First-principles data

According to SevenNet-0 (machine-learned potential), Hf2SnGeO8 (Cm) has an E_f of -2.55 eV per atom. At the MACE-MPA-0 (machine-learned potential) level, BaCaZr2O6 (barium calcium zirconium oxide) (I-42m, No. 121) shows an E_f of -3.35 eV per atom. At the rev-vdW-DF2 level, Ge2As2Te5 (P-3m1, No. 164) (biaxially strained by -3.6% in the (0001) plane) shows a V/N of 26.7 Å^3/atom. When unstrained ZnSiO3 (C2/c) is measured, the volume is 11.05 Å³/atom (diffraction). According to DFT-PBE, ZnSiO3 (Imm2) (-1% uniaxial strain along [010]) has a V/N of 9.0 Å^3/atom. At the DFT-r2SCAN level, HfZr2TiN4 (hafnium zirconium titanium nitride) (Pmm2, No. 25) (biaxially strained by -1% in the (001) plane) shows a first-shell N bond distance (max.) of 2.308 Å and a lattice strain Δd/d_0 of the (001) planes of 0.545 %. According to r2SCAN+D3(BJ), wurtzite aluminium phosphide (remark: without LO-TO splitting) has an ω_max(Γ) of 445 cm^-1. At the PET-OMat-S (machine-learned potential) level, Li18Ga5Si3 (P3m1) shows an elastic stiffness constant C44 of 15.55 GPa, a Hill-averaged Poisson ratio of 0.236, an aggregate compressional wave velocity V_P of 5.028 km s⁻¹, a speed of sound (shear waves, polycrystal) of 2.955 km s⁻¹ and a Debye characteristic temperature from elastic data of 388.8 K. According to PET-OMat-S (machine-learned potential), Co2PtNiSi4 (Pm) (-1.5% biaxial strain in the (001) plane, other dimensions held) has an energy relative to the unstrained structure of 7.813 meV per atom and a mean in-plane stress σ_∥ (positive = tensile) of -6.806 GPa. In the lab, InSe (R3m) shows a band gap of 1.25 eV (γ, single crystal, 298 K, PL peak energy, exfoliated multilayer flake about 20 nm thick, photoluminescence). According to GW (G₀W₀@PBE), rhombohedral indium(II) selenide has a calculated VBM–CBM gap of 0.91 eV. According to PBE+D3(BJ), MoWS3Se (P3m1, No. 156) (biaxially strained by +1.6% in the (0001) plane) has a lattice parameter a of 3.234 Å, a lattice constant c of 24.38 Å, a crystal density of 6.845 g/cm^3, an average nearest-neighbour interatomic distance of 2.437 Å, a smallest first-neighbour distance of tungsten of 2.416 Å and a first-shell W bond distance (max.) of 2.535 Å. According to DFT-PBEsol, Ru7Pt intermetallic (Im-3m, No. 229) has a spin polarization near E_F of 1.68 % and a maximum site-projected spin moment of 0.619 Bohr magnetons. At the DFT-PBE level, AlScTa2O8 (aluminum scandium tantalum oxide) (P2, No. 3) ([001] axis strained uniaxially by +2%) shows a calculated VBM–CBM gap of 3.47 eV. According to PBE+D3(BJ), TaWSe4 (tantalum tungsten selenide) (P-6m2, No. 187) ([11-20] axis strained uniaxially by +1%) has an electronic DOS in a window of about ±0.2 eV centered on the Fermi energy of 0.431 states/eV per atom, an energy relative to the unstrained structure of 0.948 meV per atom and an axial stress under uniaxial loading (tensile positive) of 1.577 GPa. According to DFT-r2SCAN, WTaIrPt intermetallic (Pmm2, No. 25) (P = 8 GPa) has a lattice parameter a of 2.768 Å, a lattice parameter b of 4.512 Å, a lattice constant c of 4.866 Å, a crystal density of 20.55 g/cm^3, an average nearest-neighbour interatomic distance of 2.741 Å and a smallest first-neighbour distance of tantalum of 2.744 Å. According to RPBE, Si3GeSn2 (Cm, No. 8) (remark: doubtful: it includes the strain energy of another functional's geometry) has an E_f of 0.13 eV per atom. According to rSCAN, lanthanum hexaboride (LaB6) (Pm-3m, No. 221) has an electronic DOS in a window of about ±0.2 eV centered on the Fermi energy of 0.122 states/eV per atom.